First-principles data

1. Bi2Se5 in C2/m: rVV10 density of states within about 0.2 eV of the Fermi level 0.098 states/eV per atom
2. TiZr5C3 in R3: SG4 density of states within about 0.2 eV of the Fermi level 0.702 states/eV per atom
3. ZrRuNiIn in F-43m: r2SCAN+rVV10 density of states within about 0.2 eV of the Fermi level 0.721 states/eV per atom, mean Fermi velocity 3.674 10⁵ m/s, Drude plasma energy (mean over directions) 4.402 eV, resistivity times mean free path, ρλ (mean over directions) 10.12 10⁻¹⁶ Ω m²
4. MoTeS4 in P2/m, ε_biax = +3% in the (100) plane, all other strains zero: DFT-LDA density of states within about 0.2 eV of the Fermi level 0.661 states/eV per atom, spin polarisation near the Fermi level 4.47 %, largest spin moment on one atom 1.212 μB
5. WRuIrRh in Pmmm: mBEEF density of states within about 0.2 eV of the Fermi level 0.405 states/eV per atom, mean Fermi velocity 6.036 10⁵ m/s
6. W2Ti in Cmmm: DFT-LDA density of states within about 0.2 eV of the Fermi level 1.110 states/eV per atom
7. AgSc2In in P4/mmm, cell parameters taken from MgSc2In: LAK density of states within about 0.2 eV of the Fermi level 0.877 states/eV per atom, mean Fermi velocity 3.622 10⁵ m/s
8. CaIrN in P4_2/mmc: DFT-LDA density of states within about 0.2 eV of the Fermi level 0.348 states/eV per atom
9. ScLiGa2 in R-3m: DFT-LDA density of states within about 0.2 eV of the Fermi level 0.368 states/eV per atom, mean Fermi velocity 5.052 10⁵ m/s
10. Y3PdAl3Ge2 in P-62m: r2SCAN+SOC density of states within about 0.2 eV of the Fermi level 0.418 states/eV per atom
11. hexagonal MnCoGe, -1.5% uniaxial strain parallel to [11-20]: r²SCAN density of states within about 0.2 eV of the Fermi level 0.403 states/eV per atom, spin polarisation near the Fermi level -2.88 %, largest spin moment on one atom 3.649 μB, energy relative to the unstrained cell 1.955 meV/atom, uniaxial stress, positive in tension -3.216 GPa [measured: MnCoGe (hexagonal Ni2In-type, P63/mmc): ordered moment 2.4 μB (for Mn, NMR)]
12. MoCo in P4/mmm, biaxially strained by +1% in the (001) plane: DFT-LDA density of states within about 0.2 eV of the Fermi level 0.674 states/eV per atom, mean Fermi velocity 5.020 10⁵ m/s, energy relative to the unstrained cell 3.881 meV/atom, mean in-plane stress, positive in tension 5.041 GPa